Task: estimate the r2SCAN+rVV10 result for cubic Cs2RaBaBr6 in Fm-3m.
Answer: volume 50 Å³/atom

Task: estimate the r2SCAN result for tetragonal Li6TiO5 in I4mm.
Answer: net moment 0.0 μB/atom

Q: What does r2SCAN+U give for monoclinic MnFeF6 in P2/c?
A: The spin polarisation of a current along its best direction is 0.0 %, the largest altermagnetic splitting is 0.00 eV, the mean altermagnetic splitting is 0.000 eV and the lead of the best altermagnetic order over the best other is -13.8 meV per magnetic atom.

Task: estimate the r2SCAN with spin-orbit coupling result for FeRhO3 in R3c.
Answer: weak moment per magnetic atom 0.024 μB and canting angle 0.39 °

Task: estimate the r2SCAN result for hexagonal BaPt2Cd3 in P6/mmm (non-spin-polarized).
Answer: volume 23 Å³/atom

Task: estimate the r2SCAN+rVV10 result for orthorhombic CsGeCl3 in P212121.
Answer: volume 31 Å³/atom

Task: estimate the PBE result for Ta3Ru2Ir5Cu10 in P4/mmm.
Answer: volume 14 Å³/atom

Q: What does r2SCAN give for tetragonal RbCuCdS2 in I-4m2?
A: The energy of formation is -0.8 eV/atom.

Q: What does r2SCAN give for tetragonal Tl2CdGeTe4 in I-42m?
A: The volume is 33 Å³/atom.
Measurements on it find a volume of 31.08 Å³/atom (175 K, diffraction).

Task: estimate the r2SCAN+U result for hexagonal TiO in P-62m.
Answer: shear modulus 134 GPa and Young's modulus 326 GPa

Task: estimate the PBEsol+DMFT at 600 K, paramagnetic result for cubic Cu2NiO4 in Fd-3m (double counting: following, kelvin: 600).
Answer: paramagnet's gap by DMFT 0.0 eV, paramagnet's largest lasting local moment along one axis by DMFT 2.7 μB and largest instantaneous local moment along one axis by DMFT 2.79 μB

Task: estimate the r2SCAN+rVV10 result for tetragonal TiFeRu4Sn2 in I41/amd.
Answer: largest atomic moment 3.37 μB, magnetisation 0.41 T, size of the spin polarisation at Fermi level 63 % and lead of parallel spins over the best other order 76 meV per magnetic atom